Calculated properties

Within r²SCAN, Ce3EuErN5 [P-3m1] (remark: 4f moments left out; the magnetic order is undecided) is found to have a largest atom-resolved magnetic moment of 6.52 μB, a magnetisation μ_0M of 0.61 T, an absolute DOS spin polarization at E_F of 75 % and a ferromagnetic stabilization energy relative to the lowest competing magnetic order of 0.0 meV per magnetic atom. Within r²SCAN, Ba2GeO3 [P213] is found to have a cell volume per atom of 22.2 A^3/atom. CoCuO2 [Pca21] was studied in r²SCAN+U, where its net magnetic moment per magnetic atom with unconstrained spin directions equals 0.00 μB. Within r²SCAN, Cu3NbO4 [I23] is found to have a net magnetic moment μ of 0.00 μ_B/atom. Within AFQMC on cohesion (with the RPA's size correction), Al2BiAs [I-42d] is found to have an auxiliary-field QMC cohesive energy E_coh of 3.47 eV per atom and a correlation fraction of the cohesive energy (E_coh^corr/E_coh) of 47 %. Within r²SCAN+U, MnSO4·H2O [C2/c] is found to have a cell volume per atom of 10.7 A^3/atom. In the lab, MnSO4·H2O (C2/c) shows a volume of 10.59 Å³/atom (diffraction). Nb5O15Tc [Cc] was studied in r²SCAN, where its cell volume per atom equals 11.9 A^3/atom. the BFe2Pd6(111) surface [Fm-3m] was studied in r²SCAN, where its E_surf equals 1.52 J/m2. Within r²SCAN+U, ordered Sr0.5Ca2.5MnAsF5 [R-3m] is found to have a crystal density of 3.74 g cm⁻³ and an energy above the lowest-energy combination of other phases of 81 meV/atom. Within r²SCAN, CuGa3O5 [P21] is found to have a formation energy from the elements of -1.78 eV per atom. Within r²SCAN+rVV10, InLaSe3 [C2/m] is found to have a formation energy from the elements of -1.43 eV per atom. Within r²SCAN+U, O6V2Zr [Pnma] is found to have a cell volume per atom of 10.3 A^3/atom.